{"formula": "tetragonal VNbO4", "sg": "I-4m2", "case": "collinear AFM, moments changing sign from one (101) plane to the next", "xc": "PBEsol", "magnetic moment [μ_B/atom]": 0.00}
{"formula": "monoclinic Ba2GdAg5Se6", "sg": "C2/m", "xc": "PBE+U", "magnetic moment [μ_B/atom]": 0.50}
{"formula": "hexagonal Co6Ge2Si", "sg": "P-6", "xc": "r²SCAN", "magnetic moment [μ_B/atom]": 0.79}
{"formula": "trigonal Gd2O2Se", "sg": "P-3m1", "case": "uniaxial strain ε = +0.75% along [0001]", "xc": "SCAN", "magnetic moment [μ_B/atom]": 2.80}
{"formula": "AgCoVO4", "sg": "Pnma", "xc": "r²SCAN", "magnetic moment [μ_B/atom]": 0.43}
{"formula": "tetragonal LuYCo8B8", "sg": "P-4m2", "xc": "PBE", "magnetic moment [μ_B/atom]": 0.00}
{"formula": "tetragonal RhCoAl2", "sg": "P4/mmm", "xc": "PBEsol", "magnetic moment [μ_B/atom]": 0.04}
{"formula": "orthorhombic CoNiSi2", "sg": "Pmm2", "case": "sheared by +4.5% between the [001] and [010] axes", "xc": "LDA", "magnetic moment [μ_B/atom]": 0.00}
{"formula": "hexagonal MnTe", "sg": "P63/mmc", "xc": "vdW-DF", "magnetic moment [μ_B/atom]": 0.00}
{"formula": "TaMo3S5Se3", "sg": "P3m1", "case": "+2% biaxial strain in the (0001) plane", "xc": "r2SCAN+rVV10", "magnetic moment [μ_B/atom]": 0.06}
{"formula": "hexagonal FeCoSn2", "sg": "P6/mmm", "case": "(0001) plane strained biaxially by +1.2%", "xc": "PBEsol", "magnetic moment [μ_B/atom]": 0.45}
{"formula": "MnSiN2", "sg": "Pna21", "case": "spins ferromagnetic", "xc": "r²SCAN", "magnetic moment [μ_B/atom]": 1.25}
{"formula": "Sr2FeCoO6", "sg": "P4/mmm", "lab value": "SrFe0.5Co0.5O3 (alloy, Pm-3m): saturation moment per atom 0.604 μB", "xc": "PBE+U", "magnetic moment [μ_B/atom]": 0.60}
{"formula": "rhombohedral VAlO3", "sg": "R3c", "case": "collinear AFM, moments changing sign from one (0001) plane to the next", "xc": "PBE+U", "magnetic moment [μ_B/atom]": 0.00}
{"formula": "rhombohedral AgCrSSe", "sg": "R3m", "case": "uniaxial strain ε = +1% along [0001]", "xc": "PBEsol", "magnetic moment [μ_B/atom]": 0.75}
{"formula": "tetragonal Fe3Pt", "sg": "P4/mmm", "case": "fixed Fe3Co cell", "lab value": "unstrained Fe3Pt (Cu3Au (L1_2) type, ordered, Pm-3m): saturation moment per atom 2.2 μB (extrapolated to 0 K, magnetization)", "xc": "PBEsol", "magnetic moment [μ_B/atom]": 2.00}